DFT results

| Crystal | Space group | System | Method | Remark | Result | expt. |
|---|---|---|---|---|---|---|
| ordered SnSSe0.5Te0.5 | P3m1 | -0.5% uniaxial strain along [0001] | revPBE+D3(BJ) | - | electronic DOS in a window of about ±0.4 eV centered on the Fermi energy 0.258 states/eV per atom | - |
| 3C-SiC | - | +2% biaxial strain in the (111) plane | rSCAN | - | elastic strain energy 15.16 meV/atom; mean in-plane stress σ∥ (positive = tensile) 11.41 GPa | - |
| P2O5 | Fdd2 | - | DFT-PBEsol | doubtful | lattice parameter c 5.440 Å | a = 8.115, b = 16.314, c = 5.265 Å (diffraction, on the paper's own axes) |
| ZrAg | P4/mmm | - | EAM (force field) | - | bulk modulus B0 117 GPa | - |
| H2CdO2 | - | 2D slab, -1% biaxial strain in its plane | DFT-PBEsol | without LO-TO splitting | highest phonon wavenumber at q = 0 (without LO–TO splitting) 3775 cm⁻¹ | - |
| K | Im-3m | - | r²SCAN+D3(BJ) | - | bulk modulus B0 4 GPa | bulk modulus 3.3 GPa (300 K) |
| ordered In0.5Ga0.25Al0.25P | P-4m2 | - | GLLB-SC | - | harmonic mean of the directional hole effective masses 0.259 m_0 | - |
| BaLi2S2 | P-3m1 | - | r²SCAN+D3(BJ) | - | electron band mass 0.65 m_0 | - |
| InFeO3 | R3c | spins ferromagnetic | DFT (LDA) | doubtful | net spin moment 0.2 μ_B/atom | - |
| HoAs | Fm-3m | - | DFT-r2SCAN | not the ground state | electronic DOS in a window of about ±0.2 eV centered on the Fermi energy 0.222 states/eV per atom; mean carrier speed at the Fermi energy 1.589 10⁵ m/s; spin polarisation near the Fermi level -58.52 %; maximum local spin moment 3.876 μB | - |
| CuNbO3 | R-3c | - | DFT-PBEsol | - | single-crystal elastic constant C33 277.7 GPa; single-crystal elastic constant C44 55.69 GPa; highest zone-center phonon frequency of the computed cell 781.8 cm⁻¹; VRH Poisson's ratio 0.411; longitudinal sound velocity vl (polycrystalline) 6.787 km s⁻¹; speed of sound (shear waves, polycrystal) 2.634 km s⁻¹ | - |
| SrAl2HfO6 | Imm2 | - | HSE06@PBE | - | calculated band gap Eg 5.9 eV | - |
| ordered Sn0.25Ge0.25Si0.5O2 | Imm2 | +1.5% uniaxial strain along [010] | DFT-r2SCAN | - | calculated direct gap Eg,dir 3.438 eV | - |
| W6RhPt | P4/mmm | +1% biaxial strain in the (001) plane | DFT (LDA) | - | calculated band gap Eg 0.0 eV | - |
| Li2CoMn3O8 | R-3m | +1% uniaxial strain along [11-20] | DFT-PBE | - | lattice constant a 5.737 Å; lattice parameter c 14.11 Å; density 4.499 g cm⁻³; average distance from each atom to its closest neighbor 1.930 Å; minimum first-shell distance around O 1.922 Å; distance from O to its farthest first-shell neighbor 1.959 Å | - |
| Fe6ZnGe | P2/m | - | DFT-PBE | - | electronic DOS in a window of about ±0.2 eV centered on the Fermi energy 0.667 states/eV per atom; spin polarisation near the Fermi level -13.30 %; maximum local spin moment 2.479 μB | - |